Task: estimate the r²SCAN+rVV10 result for As2O5 (P212121).
Answer: cell volume per atom 12.1 Å³/atom
As measured, As2O5 (P212121) has a volume of 12.07 Å³/atom (diffraction).

Q: What does rVV10 give for Na5Al3F14 (P4/mnc)?
A: The cell volume per atom is 11.7 Å³/atom.
In the lab, it shows a volume of 11.63 Å³/atom (diffraction).

Task: estimate the RPBE result for zinc-blende CuBr.
Answer: cell volume per atom 24.9 Å³/atom
As measured, it has a volume of 23.09 Å³/atom (diffraction).

Q: What does revPBE give for pyrite-type SiP2 (#205)?
A: The cell volume per atom is 16.0 Å³/atom.
In experiments on it, the volume is 15.28 Å³/atom (diffraction).

Q: What does RPBE give for α-BeH2 (Ibam)?
A: The cell volume per atom is 8.6 Å³/atom.
Experiment gives it a volume of 8.09 Å³/atom (diffraction).

Q: What does optB86b-vdW give for type-I clathrate K4Si23?
A: The cell volume per atom is 20.2 Å³/atom.
In experiments on K4Si23 (Pm-3n), the volume is 20.24 Å³/atom (diffraction).

Q: What does DFT (LDA) give for Be4B (#129)?
A: The cell volume per atom is 7.5 Å³/atom.
When it is measured, the volume is 8.00 Å³/atom (diffraction).

Task: estimate the vdW-DF2 result for Ta (Im-3m).
Answer: cell volume per atom 19.3 Å³/atom
As measured, it has a volume of 18.06 Å³/atom (diffraction).

Task: estimate the SCAN result for tetragonal CsO2.
Answer: cell volume per atom 23.2 Å³/atom
When CsO2 (I4/mmm) is measured, the volume is 24.55 Å³/atom (diffraction).

Task: estimate the RPBE result for Heusler SnCuRh2 (#225).
Answer: cell volume per atom 15.3 Å³/atom
As measured, it has a volume of 14.51 Å³/atom (diffraction).

Task: estimate the DFT (r2SCAN) result for Rh (Fm-3m).
Answer: cell volume per atom 13.7 Å³/atom
As measured, it has a volume of 13.75 Å³/atom (diffraction).

Q: What does r²SCANh give for KInS2 (C2/c)?
A: The cell volume per atom is 28.3 Å³/atom.
Experiment gives it a volume of 27.91 Å³/atom (diffraction).

Q: What does OFR2 give for Ag8SnSe6 (Pmn21)?
A: The cell volume per atom is 22.5 Å³/atom.
As measured, Ag8SnSe6 (Pmn21) has a volume of 22.80 Å³/atom (diffraction).

Q: What does DFT (r2SCAN) give for orthorhombic InLaO3 (#62)?
A: The cell volume per atom is 14.1 Å³/atom.
In the lab, it shows a volume of 13.97 Å³/atom (295 K, diffraction).

Q: What does SCAN give for Tl2TeI6 (#14)?
A: The cell volume per atom is 41.6 Å³/atom.
In the lab, it shows a volume of 40.12 Å³/atom (diffraction).

Task: estimate the MACE-MPA-0 (a learned potential that was trained on PBE), at its own relaxed structure and not DFT's result for Pt3Er (#221).
Answer: cell volume per atom 17.6 Å³/atom
Measurements on it find a volume of 16.63 Å³/atom (diffraction).